We ran DFT (r2SCAN) on SrAl2O4 [Ama2] and found that its volume is 14 Å^3/atom. Experimentally, SrAl2O4 (P21) has a volume of 13.71 Å³/atom (diffraction).
When MnTcO3 [R3] is calculated with r2SCAN+U, the volume is 11 Å^3/atom.
When paraelectric hexagonal YMnO3 is calculated with r2SCAN+U, the volume is 12 Å^3/atom. In the lab, YMnO3 (P63cm) shows a volume of 12.41 Å³/atom (293 K, diffraction).
When Cs2TlFeF6 [Fm-3m] is calculated with r2SCAN+U, the volume is 20 Å^3/atom.
When Li2CoGe3 [P63/mmc] is calculated with DFT (r2SCAN), the volume is 15 Å^3/atom.
When Ba2HfTcO6 [P4/mmm] is calculated with DFT (r2SCAN), the volume is 14 Å^3/atom.
When CoTe [P63/mmc] is calculated with DFT (r2SCAN), the volume is 19 Å^3/atom.
We ran DFT (r2SCAN) on Sc2Co2Sn [P4/mbm] and found that its volume is 17 Å^3/atom.
When ThRhSn [F-43m] is calculated with DFT (r2SCAN), the volume is 25 Å^3/atom.
When Li2SiO3 [Aem2] is calculated with DFT (r2SCAN), the volume is 10 Å^3/atom. In experiments on Li2SiO3 (Cmc21), the volume is 9.84 Å³/atom (diffraction).
When KLiF2 [P4/mmm] is calculated with DFT (r2SCAN), the volume is 14 Å^3/atom.
We ran DFT (r2SCAN) on LiGa3 [Pm-3m] and found that its volume is 16 Å^3/atom.
We ran DFT (r2SCAN) on Cs2CdI2Cl2 [I4/mmm] and found that its volume is 39 Å^3/atom.
When TiMoC2 [P63/mmc] (without spin polarization) is calculated with DFT (r2SCAN), the volume is 10 Å^3/atom.
We ran DFT (r2SCAN) on MnNiBi [P4/nmm] and found that its volume is 18 Å^3/atom.
When CoS2O7 [C2] is calculated with r2SCAN+U, the volume is 13 Å^3/atom.
When NaBF4 [Pnma] is calculated with DFT (r2SCAN), the volume is 11 Å^3/atom. When NaBF4 (Cmcm) is measured, the volume is 12.11 Å³/atom (diffraction).
When perovskite-type GdRh3B is calculated with DFT (PBE), the volume is 15 Å^3/atom. Experimentally, it has a volume of 14.64 Å³/atom (diffraction).
When Li4Cr2H13 [C2/m] is calculated with DFT (r2SCAN), the volume is 8 Å^3/atom.
When LiAlSiO4 [C2221] is calculated with DFT (r2SCAN), the volume is 12 Å^3/atom. Measurements on LiAlSiO4 (Pna21) find a volume of 11.54 Å³/atom (diffraction).
We ran r2SCAN+D4 on H3PO [R3m] and found that its volume is 11 Å^3/atom.
When KPbAlO4 [I-4] is calculated with DFT (PBE), the volume is 19 Å^3/atom.
When GdPt2Cd7 [Pmmm] is calculated with DFT (r2SCAN), the volume is 23 Å^3/atom.
When Na2PdC2 [P-3m1] is calculated with DFT (r2SCAN), the volume is 18 Å^3/atom.
We ran DFT (r2SCAN) on Ba2Pd3Si5 [Ibam] and found that its volume is 20 Å^3/atom.
When Tm3NiGe3 [C2/c] is calculated with DFT (PBE), the volume is 21 Å^3/atom.
We ran DFT (r2SCAN) on CsNaSn2 [C2/c] and found that its volume is 41 Å^3/atom.
When Ba2P2S6 [P21/c] is calculated with HSEsol, the volume is 25 Å^3/atom. When it is measured, the volume is 25.44 Å³/atom (diffraction).
When AgCuF8 [Imm2] is calculated with DFT (PBE), the volume is 14 Å^3/atom.
When Li6GaSi [Cm] is calculated with DFT (r2SCAN), the volume is 15 Å^3/atom.
We ran DFT (r2SCAN) on SrAgSb [P-6m2] and found that its volume is 29 Å^3/atom. In the lab, SrAgSb (P63/mmc) shows a volume of 27.93 Å³/atom (diffraction).
We ran DFT (r2SCAN) on YPtSi3 [Cmmm] and found that its volume is 18 Å^3/atom.